HfZrSSe3 in P3m1, Bi substituting for Se (site 1 of 3), 1 in 12 by PBE+D3(BJ) -> a 3.675 Å, c 12.20 Å, avg. dopant–NN distance (3 neighbors) 3.029 Å, volumetric strain based on volume per atom 0.672 %
BaSrTiSnO6 in F-43m, #216, magnesium-for-strontium substitution (Mg_Sr), 1 in 4 by GGA-PBEsol -> a 8.045 Å, avg. dopant–NN distance (12 neighbors) 2.769 Å, volumetric strain based on volume per atom 0.111 %
willemite-II Si3N4 in I-43d, Al substituting for Si, 16.7% Al by GGA-PBEsol -> a 6.521 Å, avg. dopant–NN distance (4 neighbors) 1.838 Å, volumetric strain based on volume per atom 3.099 %
graphite (C) in P6_3/mmc, #194 by rVV10 -> a 2.470 Å, mean distance to the closest neighbouring atom 1.426 Å [observed: a = 2.456, c = 6.706 Å (graphite)]
TiSn2SSe5 in P3m1 by PBE+D3(BJ) -> a 3.708 Å, c 17.88 Å
PbF2 in P212121 by GGA-PBEsol -> a 5.115 Å, b-axis length 5.171 Å, c 8.036 Å, density 7.663 g/cc, mean distance to the closest neighbouring atom 2.311 Å, smallest interatomic separation 2.310 Å [observed: PbF2 (phase not stated): density 8.445 g/cm³ (298 K)]
ordered Hf0.5Ti0.5Si2 in F222, #22 by GGA-PBEsol -> a 4.888 Å, b-axis length 8.360 Å, c 8.710 Å
mullite-type Bi2Al4O9, cadmium-for-bismuth substitution (Cd_Bi), 1 in 4 by r²SCAN -> a 7.596 Å, b-axis length 8.148 Å, c 5.723 Å, avg. dopant–NN distance (4 neighbors) 2.257 Å, volumetric strain based on volume per atom -0.977 %
In3GaAl2N6 in Cm, #8 by GGA-PBEsol -> a 17.26 Å, b-axis length 3.323 Å, c 5.465 Å, density 5.849 g/cc, mean distance to the closest neighbouring atom 1.961 Å, cell angle beta (conventional cell) 90.02 deg
sinoite (Si2N2O) by GGA-PBEsol -> a 8.926 Å, b-axis length 5.520 Å, c 4.867 Å [observed: a = 8.872, b = 5.492, c = 4.849 Å (diffraction, on the paper's own axes)]
Mn3Pt in P6_3/mmc, #194 by DFT-LDA -> a 5.113 Å, c 3.963 Å, density 13.32 g/cc, mean distance to the closest neighbouring atom 2.381 Å, smallest interatomic separation 2.323 Å
Mg3Cd2ZnSe6 in Cm, #8 by GGA-PBEsol -> a 15.52 Å, b-axis length 4.198 Å, c 9.987 Å, cell angle beta (conventional cell) 105.3 deg
ordered PtGe0.5Si0.5 in Pmma, #51 by GGA-PBE -> a 4.975 Å, b-axis length 4.981 Å, c 5.049 Å, density 13.03 g/cc, mean distance to the closest neighbouring atom 2.501 Å, smallest interatomic separation 2.497 Å
WMo2 in Cmmm, #65 by GGA-PBEsol -> a 4.440 Å, b-axis length 13.30 Å, c 3.138 Å, density 13.47 g/cc, mean distance to the closest neighbouring atom 2.714 Å, smallest interatomic separation 2.713 Å
ordered Hf0.5Ti0.5O2 in P-42_1m, #113 by GGA-PBEsol -> a 4.710 Å, c 6.163 Å
Cd3S2Se in I4/mmm, #139, arsenic-for-sulfur substitution (As_S), 25% As by r²SCAN -> a 3.938 Å, c 16.72 Å, avg. dopant–NN distance (6 neighbors) 2.790 Å, volumetric strain based on volume per atom 1.559 %